Calculations on Ba2Au6AlTl5 (Pm) with HSE06 yield a theoretical bandgap energy of 0.00 eV.
With optPBE-vdW, we obtain for B₂Ce₂PtRh₅ (I4/mmm) a density of states N(E) averaged over approximately EF ± 0.2 eV of 1.412 states/eV per atom, a spin polarization P close to the Fermi level of 87.49 % and a largest local spin magnetic moment μ_spin of 0.523 Bohr magnetons.
Calculations on AlCa₂NbO₆ (C2/m) with HSE06 yield an avg. NN distance at the Al site (6 neighbors) of 1.905 Å.
Calculations on CaNb₂O₆ (P4/mmm) with PBEsol (remark: doubtful) yield a directionally averaged hole effective mass (harmonic mean) of 1.448 m_e.
With PBE0, we obtain for zinc-blende CdS (F4̄3m) (+3% uniaxial strain along [110]) a theoretical minimum direct band gap of 2.536 eV. In experiments on unstrained CdS (zincblende, F-43m), the band gap is 2.4 eV (300 K, direct).
With PET-OMAD-S (machine-learned potential), we obtain for In4PSb3 (I-42m) a ΔEf of -0.09 eV/atom.
With MS0, we obtain for Ni3Cu2Ga (Cmmm) a density of states N(E) averaged over approximately EF ± 0.2 eV of 0.577 states/eV per atom.
Calculations on I₃NaZn (C2/m) with rev-vdW-DF2 yield a ΔEf of -1.06 eV/atom.
Calculations on MnPd2PtNi4 (P4/mmm) with PBEsol+SOC yield a net magnetization of 0.81 μ_B/atom.
With HSE06, we obtain for NbMn4Co (F-43m) (remark: doubtful: the cell isn't fully relaxed) an average volume per atom of 17.1 Å³ per atom.
With PBEsol, we obtain for Cu₂EuGa₂ (P4/nmm) a density of states N(E) averaged over approximately EF ± 0.2 eV of 1.267 states/eV per atom, a spin polarization P close to the Fermi level of 60.55 % and a largest local spin magnetic moment μ_spin of 6.694 Bohr magnetons.
Calculations on Ca₂Cl₃Cs₂FH₂ (C2/m) with HSE06 yield an energy relative to the Fmmm ordering of -2.448 meV atom⁻¹.
Calculations on Ag5Se2Cl (C2/m) with PET-OMat-S (machine-learned potential) yield an average volume per atom of 22.1 Å³ per atom.
Calculations on LiNbO3-type ZnTiO3 (R3c) with PBEsol+DMFT yield a largest screened d-shell local moment in the paramagnetic phase of 0.031 Bohr magnetons and a largest instantaneous d-shell magnetic moment of 1.169 Bohr magnetons.
With MACE-MPA-0+D3(BJ) (machine-learned potential), we obtain for Be₂Pb₂S₃Se (R3m) (remark: doubtful: it relaxed to a cell whose proportions differ from the given one's by over 8%; without LO-TO splitting) a top zone-centre optical mode of 500 cm-1.
Calculations on CaMg2S3 (C2/m) with HSE06 yield a ΔEf of -1.81 eV/atom.
With PET-OMat-S (machine-learned potential), we obtain for CoCs₅O₂S (P4/mmm) an average volume per atom of 37.1 Å³ per atom.
With PBEsol, we obtain for Be₂Hg₃SSe₄ (I4̄m2) a ΔEf of -0.38 eV/atom.
Calculations on hcp Ar (P6₃/mmc) with vdW-DF3-opt2 yield a K0 of 4 GPa. In experiments on Ar (solid, Fm-3m), the bulk modulus is 2.7 GPa (temperature above 0 K).
With PBEsol, we obtain for CoIrNb₂Ni₈ (P4̄m2) an average volume per atom of 11.7 Å³ per atom.
Calculations on CS14 (R-3m) (at 2 GPa) with rVV10 yield an average volume per atom of 22.9 Å³ per atom. As measured, CS14 (R-3m) at ambient pressure has a volume of 25.30 Å³/atom (diffraction).
Calculations on GeNiSiZr₂ (C2/m) (-2.4% biaxial strain in the (001) plane) with r2SCAN yield an average volume per atom of 15.9 Å³ per atom.
Calculations on CdCuGaHgS₄ (I4̄) (on the lattice of CuCdHgGaSe4) with WC yield a theoretical bandgap energy of 0.00 eV.
Calculations on Al₂LaO₆Sc (P3̄m1) with r2SCAN yield an average volume per atom of 11.8 Å³ per atom.